Q: What does DFT-r2SCAN give for the neutral point defect V$_{Pt}$ in WPtCu in P4/nmm, tetragonal (54-atom cell, from the pure elements)?
A: The defect formation energy is 2.70 eV.

Task: estimate the DFT-r2SCAN result for the point defect W$_{Mo}$ (next to 8 Mo and 4 Ru) in Mo$_{5}$Ru$_{8}$Co in Cm, monoclinic (1 in 15).
Answer: lattice constant a 22.65 Å, lattice constant b 2.721 Å, lattice constant c 6.398 Å, mean distance from the doped site to its 12 nearest neighbours 2.761 Å and change in volume per atom 0.070 %

Experiment gives undoped Ga2Se3 (phase not stated) a band gap of 2.0 eV.
Task: estimate the CAM-B3LYP result for the neutral point defect Se$_{Ga}$ in Ga$_{2}$Se$_{3}$ in I4$_{1}$md, tetragonal (40-atom cell).
Answer: calculated widest gap near the Fermi level 3.929 eV, calculated gap between filled and empty levels 3.929 eV, net spin moment of the cell 1 μB and largest spin moment on one atom 0.394 μB

Q: What does DFT-HSE06 give for the (100) surface of Ag2HgGeSe4 in I-42m (11.8 Å film) (remark: doubtful: it includes the strain energy of another functional's geometry)?
A: The surface energy is 0.35 J/m².

Q: What does DFT-PBEsol give for the point defect Ta$_{Ca}$ in CaPd$_{2}$P$_{2}$ in P2/m, monoclinic (1 in 6)?
A: The density of states within about 0.4 eV of the Fermi level is 0.402 states/eV per atom.

Task: estimate the vdW-DF2 result for a sheet of BiSF in Pnma (1 layer).
Answer: calculated smallest direct gap 2.028 eV

Task: estimate the DFT-PBEsol result for HfSn$_{2}$GeO$_{8}$ in Immm, orthorhombic (remark: without LO-TO splitting).
Answer: top optical phonon 804 cm⁻¹

Q: What does DFT-HSE06 give for the neutral point defect Ar$_{i}$ in Ba$_{4}$ZnAl in P4/mmm, tetragonal (24-atom cell, from the pure elements) (remark: doubtful: it includes the strain energy of another functional's geometry)?
A: The defect formation energy is 1.57 eV.

Task: estimate the r²SCAN+SOC result for the point defect P$_{S}$ (2-fold site) in PtGeS$_{2}$Se in C2/m, monoclinic (12.5% P).
Answer: net spin moment of the cell 0.992 μB, largest spin moment on one atom 0.354 μB and largest orbital moment on one atom, in size 0.005 μB

Task: estimate the BEEF-vdW result for a PdAuIn$_{2}$(10$\bar{1}$0) slab in P$\bar{3}$m1, trigonal (7.3 Å film).
Answer: work function 4.10 eV

Q: What does DFT-PBEsol give for a Mg$_{2}$HgZn$_{2}$Te$_{5}$(100) slab in Imm2, orthorhombic (8.9 Å film)?
A: The ionization potential is 5.38 eV.

Q: What does optB88-vdW give for W substituting for Ti (site 2 of 2) in Ti3SnC in C2/m (1 in 18)?
A: The density of states within about 0.4 eV of the Fermi level is 0.932 states/eV per atom.

Q: What does DD-r²SCANH give for LuAlF$_{6}$ in Fm$\bar{3}$m, cubic?
A: The calculated band gap is 13.37 eV.

Q: What does TM give for the neutral point defect V$_{Cd}$ (site 3 of 3) in MgCd$_{5}$Te$_{6}$ in R3, rhombohedral (24-atom cell, from the pure elements) (remark: doubtful: it includes the strain energy of another functional's geometry)?
A: The defect formation energy is 2.71 eV.

Q: What does PET-MAD-S 1.6+D3(BJ) (machine-learned potential) give for a SrAgTeF(100) slab in P4/nmm, tetragonal (10.7 Å film)?
A: The surface energy is 0.80 J/m².

In experiments on bulk Rb2ZrCl4Br2 (alloy, Fm-3m), the optical gap is 3.78 eV (optical band gap).
Task: estimate the DFT-r2SCAN result for a Rb$_{2}$ZrCl$_{4}$Br$_{2}$(101) slab in I4/m, tetragonal (6.0 Å film).
Answer: calculated smallest direct gap 3.765 eV